Simulation summary

We ran r2SCAN+D3(BJ)-ATM on Ga2AsSb (P3m1) and found that its volume is 25.5 Å³ per atom.
We ran PET-OMat-S (machine-learned potential) on AlB2Sb3 (Cmcm) (remark: doubtful: it includes the strain energy of another functional's geometry) and found that its energy of formation is 0.82 eV per atom.
We ran GW (G₀W₀@PBE) on SrTiO3 (R3m) (on the lattice of BaTiO3) and found that its computed band gap is 4.52 eV. Measurements on unstrained SrTiO3 (perovskite, Pm-3m) find a band gap of 3.25 eV (indirect).
When Si6GeC5 (P31m) (+2% biaxial strain in the (0001) plane) is calculated with PET-OMat-S (machine-learned potential), the energy relative to the unstrained cell is 13.20 meV/atom and the mean in-plane stress, positive in tension is 8.525 GPa.
When a sheet of Bi5SbTe9 is calculated with DFT-PBE, the electron affinity is 4.48 eV.
When Cu2MgSiO4 (P-3m1) (at 6 GPa) is calculated with rigid-ion Morse (force field), the volume is 10.5 Å³ per atom.
We ran CHGNet 0.3.0 (machine-learned potential) on rock-salt NaBr (Fm-3m) (-2.4% biaxial strain in the (001) plane) and found that its volume is 26.9 Å³ per atom. Experimentally, unstrained NaBr (Fm-3m) has a volume of 26.64 Å³/atom (diffraction).
When KInS2 (R-3m) is calculated with SevenNet-l3i5 (machine-learned potential), the volume is 24.6 Å³ per atom. In experiments on KInS2 (C2/c), the volume is 27.91 Å³/atom (diffraction).
We ran DFT-PBEsol on CdZnTe2 (R3m) (+1.12% shear strain between [1-100] and [11-20]) and found that its computed smallest direct gap is 0.678 eV.
We ran DFT-PBE on Cd2HgS3 (P3m1) and found that its bulk modulus is 53 GPa.
We ran MACE-MPA-0 (machine-learned potential) on Sn3GeSi2N8 (Pm) (+2% biaxial strain in the (100) plane) and found that its energy relative to the unstrained cell is 7.272 meV/atom and its mean in-plane stress, positive in tension is 4.188 GPa.
When FeCoGa2 (Pmc21) is calculated with SevenNet-0 (machine-learned potential), the energy of formation is -0.17 eV per atom.
We ran DFT-PBE on cobalt aluminide (R-3m) and found that its volume is 12.4 Å³ per atom.
When Zr3GeO8 (C2/m) is calculated with vdW-DF2, the hole mass (harmonic mean over directions) is 2.051 m_e, the shear modulus (Hill average) is 87.58 GPa, the Young's modulus (Hill average) is 224.2 GPa, the Poisson's ratio (Hill average) is 0.280 and the longitudinal speed of sound in a polycrystal is 7.519 km/s.
When MgCdZnO3 (P21) is calculated with DFT-PBEsol (remark: doubtful: it relaxed to a cell whose proportions differ from the given one's by over 8%), the mean electron mass is 0.20 electron masses.
When Mg2CdZnO4 (Cm) is calculated with DFT-r2SCAN, the hole mass (harmonic mean over directions) is 0.962 m_e.
We ran DFT-PBEsol on PbGe2Se3 (P-3m1) (+1.6% biaxial strain in the (0001) plane, other dimensions held) and found that its energy relative to the unstrained cell is 4.768 meV/atom and its mean in-plane stress, positive in tension is 2.047 GPa.
We ran RPBE on In3AlP2N2 (Imm2) (remark: doubtful: it includes the strain energy of another functional's geometry) and found that its energy relative to the Amm2 order is -20.64 meV/atom.
When KLaHf2O6 (Fm-3m) is calculated with DFT-PBE, the mean electron mass is 4.01 electron masses.
We ran PBE+rVV10L on Ca2TiRuO6 (I4/m) and found that its net moment is 0.20 μB per atom.
We ran DFT-PBEsol on ScYLu2O6 (R32) (on the lattice of AlYLu2O6) and found that its mean distance to the nearest neighbour is 2.050 Å and its mean distance from the Sc site to its 3 nearest neighbours is 1.963 Å.
We ran DFT-PBE on a nanosheet of niobium dioxide (-0.5% biaxial strain in its plane) and found that its work function is 7.05 eV.
When CsTiV2O7 (P2/c) is calculated with DFT-r2SCAN, the net moment is 0.09 μB per atom.
We ran DFT-r2SCAN on a nanosheet of mercuric bromide and found that its ionization potential is 7.35 eV.